First-principles data

Calculations on Co<sub>2</sub>HfSi<sub>2</sub> (cobalt hafnium silicide) (space group I4/mmm) (+2% biaxial strain parallel to (110), zero out-of-plane strain) with HISS (remark: without LO-TO splitting) yield a top optical phonon of 498 cm-1.

Calculations on MnZn<sub>2</sub>CoSe<sub>4</sub> (manganese zinc cobalt selenide) (space group P-42m) ([001] axis strained uniaxially by +0.75%) with DFT-r2SCAN (remark: without LO-TO splitting) yield a top optical phonon of 255 cm-1.

Calculations on YInAl<sub>2</sub>N<sub>4</sub> (yttrium indium aluminum nitride) (space group I-4) with DFT-HSE06 (remark: without LO-TO splitting) yield a top optical phonon of 693 cm-1.

With DFT-r2SCAN, we obtain for wurtzite-stannite Cu<sub>2</sub>CdSiS<sub>4</sub> ([010] axis strained uniaxially by +0.75%) (remark: without LO-TO splitting) a top optical phonon of 517 cm-1.

With DFT-PBEsol, we obtain for Sr<sub>3</sub>Ca<sub>2</sub>Bi<sub>2</sub>O<sub>2</sub> (strontium calcium bismuth oxide) (space group P-4m2) (remark: without LO-TO splitting) a top optical phonon of 395 cm-1.

Calculations on ScPt<sub>5</sub>Si (scandium platinum silicide) (space group P4/mmm) with MACE-MPA-0 (machine-learned potential) (remark: without LO-TO splitting) yield a top optical phonon of 339 cm-1.

With DFT (LDA), we obtain for MgTi<sub>3</sub>C (magnesium titanium carbide) (space group Pm-3m) (remark: without LO-TO splitting) a top optical phonon of 672 cm-1.

Calculations on Ba<sub>2</sub>RuZnO<sub>6</sub> (barium ruthenium zinc oxide) (space group Fm-3m) with MACE-MPA-0 (machine-learned potential) (remark: not the ground state; without LO-TO splitting) yield a top optical phonon of 667 cm-1.

Calculations on IrCo<sub>2</sub>GeSi<sub>2</sub> (space group P4mm) with PET-OMat-S (machine-learned potential) (remark: without LO-TO splitting) yield a top optical phonon of 376 cm-1.

Calculations on ScAu4Al (space group F-43m) with WC (remark: without LO-TO splitting) yield a top optical phonon of 267 cm-1.

With r2SCAN+D3(BJ), we obtain for Zr<sub>3</sub>S<sub>2</sub>Se<sub>4</sub> (space group P-3m1) ((0001)-plane biaxial strain: -1%) (remark: without LO-TO splitting) a top optical phonon of 336 cm-1.

With DFT-PBEsol, we obtain for Sr<sub>2</sub>Ca<sub>2</sub>SbBiO (space group I4mm) (uniaxially strained by +2% along [001], zero transverse strain) (remark: without LO-TO splitting) a top optical phonon of 285 cm-1.

Calculations on Ba4PI4Br (space group C2/m) with DFT-r2SCAN (remark: without LO-TO splitting) yield a top optical phonon of 197 cm-1.

Calculations on intermetallic YAg<sub>2</sub>Al<sub>3</sub> (space group P6/mmm) with DFT-HSE06 (remark: without LO-TO splitting) yield a top optical phonon of 418 cm-1.

Calculations on BaCoNiAs<sub>2</sub> (barium cobalt nickel arsenide) (space group I-4m2) (using the BaCoNiP<sub>2</sub> cell parameters) with DFT-r2SCAN (remark: without LO-TO splitting) yield a top optical phonon of 292 cm-1.

Calculations on LaGaSi (space group I41md) with DFT-r2SCAN (remark: without LO-TO splitting) yield a top optical phonon of 350 cm-1.

With DFT-r2SCAN, we obtain for intermetallic Ti<sub>5</sub>Ru (space group P4/mmm) (remark: without LO-TO splitting) a top optical phonon of 310 cm-1.

With PET-OMAD-S (machine-learned potential), we obtain for Hg<sub>7</sub>S<sub>2</sub>Se<sub>3</sub>Te<sub>2</sub> (space group R3m) (remark: without LO-TO splitting) a top optical phonon of 254 cm-1.

With DFT-PBEsol, we obtain for NaS (space group C2/m) (remark: without LO-TO splitting) a top optical phonon of 470 cm-1. In the lab, NaS (P63/mmc) shows a highest zone-centre phonon of 450 cm⁻¹ (powder, Raman).

Calculations on intermetallic YAuCu (space group I4mm) with DFT-PBEsol (remark: without LO-TO splitting) yield a top optical phonon of 192 cm-1.

Calculations on ordered Cs<sub>2</sub>S<sub>0.5</sub>Se<sub>0.5</sub> (space group R-3m) with PET-OMAD-S+D3(BJ) (machine-learned potential) (remark: without LO-TO splitting) yield a top optical phonon of 157 cm-1.

Calculations on CdZn<sub>4</sub>SeTe<sub>4</sub> (space group R3m) (+2.4% biaxial strain parallel to (10-10), zero out-of-plane strain) with DFT-PBEsol (remark: without LO-TO splitting) yield a top optical phonon of 205 cm-1.

With DFT-HSE06, we obtain for L12 Pt<sub>3</sub>Sn (space group Pm-3m) ((111)-plane biaxial strain: -0.5%) (remark: without LO-TO splitting) a top optical phonon of 179 cm-1.

Calculations on intermetallic Ba<sub>4</sub>Zn (space group I4/m) with DFT-HSE06 (remark: without LO-TO splitting) yield a top optical phonon of 93 cm-1.